{"formula": "tetragonal InSe", "sg": "I4/mmm", "case": "-0.5% biaxial strain in the (001) plane", "xc": "r2SCAN", "electronic DOS in a window of about ±0.2 eV centered on the Fermi energy [states/eV per atom]": 0.070, "E(ε) − E(0) [meV/atom]": 0.533, "average of the two in-plane principal stresses (tension taken as positive) [GPa]": -0.586}
{"formula": "hexagonal La2Cr3Si", "sg": "P63/mmc", "xc": "MACE-MPA-0 (machine-learned potential)", "remark": "without LO-TO splitting", "ω_max(Γ) [cm-1]": 333}
{"formula": "orthorhombic HCl", "sg": "Pnma", "case": "at 6 GPa", "xc": "HSE06+D3", "volume [Å3/atom]": 13.8, "experiment": "HCl (Cmc21) at ambient pressure: volume = 19.77 Å³/atom (diffraction)"}
{"formula": "6H-ZnS", "case": "+3% uniaxial strain along [11-20], other dimensions held", "xc": "HSE06", "electron effective mass [m0]": 0.19, "experiment": "unstrained ZnS (F-43m): electron mass = 0.2 m_e (infrared cyclotron resonance in pulsed fields)"}
{"formula": "monoclinic V2W2Mo3", "sg": "C2/m", "xc": "PET-OMAD-S (machine-learned potential)", "volume [Å3/atom]": 14.8}
{"formula": "L10 TiRh", "xc": "PBEsol+DMFT", "largest screened d-shell local moment in the paramagnetic phase [μB]": 0.199, "highest instantaneous on-site magnetic moment of the d electrons [μB]": 1.589, "quasiparticle mass enhancement 1/Z": 1.198}
{"formula": "monoclinic C4H8N2S2", "sg": "C2/c", "case": "at 6 GPa", "xc": "r2SCAN+rVV10", "reciprocal of the direction-averaged inverse hole effective mass [m0]": 2.136}
{"formula": "CuAl2-type FeSn2", "case": "-0.8% biaxial strain in the (001) plane", "xc": "WC", "electronic DOS in a window of about ±0.2 eV centered on the Fermi energy [states/eV per atom]": 0.525, "spin polarization near the Fermi level [%]": -23.61, "highest spin moment of any atom [μB]": 1.604, "E(ε) − E(0) [meV/atom]": 1.523, "average of the two in-plane principal stresses (tension taken as positive) [GPa]": -1.674, "experiment": "unstrained FeSn2 (C16 (CuAl2 type), I4/mcm): ordered moment = 1.64 μB (for Fe, 5 K)"}
{"formula": "rhombohedral BiZnPTe", "sg": "R-3m", "case": "+0.5% biaxial strain in the (0001) plane", "xc": "PET-OMat-S+D3(BJ) (machine-learned potential)", "E(ε) − E(0) [meV/atom]": 0.336, "average of the two in-plane principal stresses (tension taken as positive) [GPa]": 0.449}
{"formula": "trigonal WInO4", "sg": "P-3m1", "case": "-3% biaxial strain in the (10-10) plane, other dimensions held", "xc": "HSE06", "computed direct gap E_g,dir [eV]": 4.663, "E(ε) − E(0) [meV/atom]": 9.346, "average of the two in-plane principal stresses (tension taken as positive) [GPa]": -2.468}
{"formula": "trigonal PbHgSe2", "sg": "P3m1", "xc": "r2SCAN-L", "volume [Å3/atom]": 30.6}
{"formula": "ZnTl3AsSe4", "sg": "P1", "xc": "r2SCAN", "formation energy [eV/atom]": -0.31}
{"formula": "cubic CsPbCl3", "case": "-1% biaxial strain in the (001) plane", "xc": "PBEsol", "electron effective mass [m0]": 0.24}
{"formula": "monoclinic LaSc6GaN8", "sg": "C2/m", "xc": "HSE06", "computed bandgap energy [eV]": 0.65}
{"formula": "Ti4W5", "sg": "I4/mmm", "case": "+3.6% uniaxial strain along [100]", "xc": "HSE06", "electronic DOS in a window of about ±0.2 eV centered on the Fermi energy [states/eV per atom]": 0.806, "E(ε) − E(0) [meV/atom]": 11.19, "longitudinal stress in uniaxial tension (+) or compression (−) [GPa]": 6.993}
{"formula": "rhombohedral PdCo3GeSi3", "sg": "R3", "case": "at 5 GPa", "xc": "WC", "electronic DOS in a window of about ±0.2 eV centered on the Fermi energy [states/eV per atom]": 0.431}